Calculated properties

With MACE-MPA-0 (machine-learned potential), we obtain for PtTi₃Si₄ (Pm, no. 6) (biaxially strained by -1.6% in the (001) plane) a volume per atom of 14.6 Å³/atom.
Calculations on AlTiB₄ (Pmmm, no. 47) with PET-OMat-S (machine-learned potential) yield a volume per atom of 8.5 Å³/atom.
With PBEsol, we obtain for AlY₃O₆ (R3, no. 146) (biaxially strained by +0.8% in the (0001) plane) a volume per atom of 12.6 Å³/atom.
With MACE-MPA-0 (machine-learned potential), we obtain for SnSO₄ (Pnma, no. 62) a volume per atom of 15.7 Å³/atom. In experiments on it, the volume is 13.87 Å³/atom (diffraction).